Calculated properties

| crystal | symmetry | case | functional | theoretical energy gap [eV] | observed |
|---|---|---|---|---|---|
| ordered Fe3Ge0.5Si0.5 | P4/mmm | biaxial ε∥ = -2%, (001) plane | r2SCAN | 0.00 | - |
| CsCl-type CsAu | - | - | r2SCAN | 1.31 | optical gap = 2.6 eV (optical absorption) |
| TlI | P6_3/mmc | - | HSE06 | 3.25 | TlI (Cmcm): band gap = 2.87 eV (single crystal, 2 K, polarised reflectance) |
| ordered Sr0.5Ca0.5SnO3 | P4/mmm | - | HSE06@PBE | 2.90 | - |
| ordered CoSi0.5Ge0.5 | Pmc2_1 | uniaxial strain ∥ [100]: +1.6%, transverse dimensions constant | PBE | 0.00 | - |
| paraelectric SbSI | - | uniaxial strain ∥ [010]: +2.4%, transverse dimensions constant | HSE06@PBE | 2.26 | unstrained SbSI (paraelectric orthorhombic Pnma): band gap = 1.89 eV (single crystal, 300 K, optical absorption spectroscopy) |
| Hf2Si2SO7 | Cm | - | SCAN | 3.81 | - |
| ordered AlP0.5As0.5 | R3m | sheared by +1.2% between the [0001] and [1-100] axes | BLYP | 1.69 | - |